Calculated properties

H4CdCN2OCl2 [P-1, triclinic], P incorporated on the O sublattice, 1 in 4; HSE06+D3(BJ) (remark: doubtful); calculated widest gap near the Fermi level: 2.206 eV
InAl5As2Sb4 [P3m1, trigonal]; revM06; calculated widest gap near the Fermi level: 1.925 eV; calculated gap between filled and empty levels: 1.925 eV
TiMnO4 [Cccm, orthorhombic], neutral Ti antisite on the Mn site, 36-atom cell; HSE06; calculated widest gap near the Fermi level: 3.108 eV; calculated gap between filled and empty levels: 3.108 eV; net spin moment of the cell: 15 μB; largest spin moment on one atom: 2.729 μB
α-GeSe [Pnma], C substituting for Se, 1 in 16; r2SCAN+rVV10; calculated widest gap near the Fermi level: 0.898 eV; calculated gap between filled and empty levels: 0.898 eV [measured: undoped GeSe (orthorhombic, Pnma): band gap 1.14 eV (single crystal)]
MoSTe, Re incorporated on the Mo sublattice (8-fold site) in a sheet, 1 in 12; r2SCAN+rVV10; calculated widest gap near the Fermi level: 0.941 eV; calculated gap between filled and empty levels: 0.000 eV
InGaSeTe [P6_3mc, hexagonal], Cd incorporated on the In sublattice, 1 in 8; HSE06+D3(BJ); calculated widest gap near the Fermi level: 0.790 eV; calculated gap between filled and empty levels: 0.000 eV
Zr2TiSn2Se10 [P3m1], neutral Sn-on-Zr antisite (site 1 of 2), 45-atom cell; r2SCANh (remark: doubtful: the step to a band edge, which was taken from another method's bands, may not hold here); calculated widest gap near the Fermi level: 0.671 eV; calculated gap between filled and empty levels: 0.671 eV
CsRbAuP [P2_1/m, monoclinic], K incorporated on the Rb sublattice, 1 in 8; HSEsol; calculated widest gap near the Fermi level: 1.268 eV; calculated gap between filled and empty levels: 1.268 eV
chalcopyrite ZnSiAs2, Ru incorporated on the Si sublattice, 1 in 8; HSE12; calculated widest gap near the Fermi level: 1.400 eV; calculated gap between filled and empty levels: 1.400 eV [measured: undoped ZnSiAs2 (chalcopyrite, I-42d): band gap 1.7 eV (298 K)]
Sr2GeTe4 [Ama2, orthorhombic]; optB88-vdW; calculated widest gap near the Fermi level: 0.795 eV; calculated gap between filled and empty levels: 0.795 eV
In2TiO5 [Cmcm]; HSE06; calculated widest gap near the Fermi level: 4.195 eV; calculated gap between filled and empty levels: 4.195 eV
ordered In0.25Ga0.75Se [Pmm2, orthorhombic]; HSE12; calculated widest gap near the Fermi level: 1.918 eV; calculated gap between filled and empty levels: 1.918 eV
ordered In0.75Ga0.25Sb [I-42m, tetragonal]; HISS; calculated widest gap near the Fermi level: 0.789 eV; calculated gap between filled and empty levels: 0.789 eV
anorpiment (As2S3) [P-1], Sb substituting for As (site 1 of 4), 1 in 16; LDA; calculated widest gap near the Fermi level: 1.656 eV; calculated gap between filled and empty levels: 1.656 eV [measured: undoped As2S3 (amorphous): optical gap 2.35 eV]
Hf2TiSnS8 [P3m1, trigonal], neutral Ti antisite on the Hf site (site 1 of 2), 36-atom cell; M08-HX; calculated widest gap near the Fermi level: 3.886 eV; calculated gap between filled and empty levels: 3.886 eV
La2CuSbS5 [Ima2, orthorhombic], Hg incorporated on the Sb sublattice, 1 in 4; HSE06; calculated widest gap near the Fermi level: 1.540 eV; calculated gap between filled and empty levels: 0.000 eV [measured: undoped La2CuSbS5 (Ima2): band gap 2.06 eV]